DFT results

formula & space group & case & theory & remark & result & experimental value \\
\hline
BaCoSn3 & I4mm, #107 & - & OFR2 & - & theoretical band gap 0.00 eV & - \\
W4GaGeC2 & P-6m2, #187 & - & AM05 & - & N(E) within ~0.2 eV of E_F 0.464 states/eV per atom & - \\
InCu2SnBi & C2/m, #12 & at the lattice parameters of InAu2SnBi & GGA-PBEsol & - & N(E) within ~0.2 eV of E_F 0.416 states/eV per atom & - \\
TaNbPtS6 & Cm & - & DFT-LDA & - & volume per atom 19.0 Å³ per atom & - \\
Ba2CaOsO6 & I4/m, #87 & - & PET-OMat-S (machine-learned potential) & not the ground state & volume per atom 15.1 Å³ per atom & Ba2CaOsO6 (Fm-3m): volume 14.60 Å³/atom (diffraction) \\
C8H32B6CrO2 & P21/c, #14 & P = 4.5 GPa & rVV10 & not the ground state; doubtful: the run may have ended in a false, metastable or unconverged electronic or spin state & volume per atom 6.7 Å³ per atom & C8H32B6CrO2 (P21/c) at ambient pressure: volume 8.84 Å³/atom (193 K, diffraction) \\
In2SnC & P63/mmc, #194 & - & DFT-LDA & - & N(E) within ~0.2 eV of E_F 0.252 states/eV per atom & - \\
InB3N2P2 & Pm, #6 & - & r2SCAN-L & - & N(E) within ~0.2 eV of E_F 0.139 states/eV per atom & - \\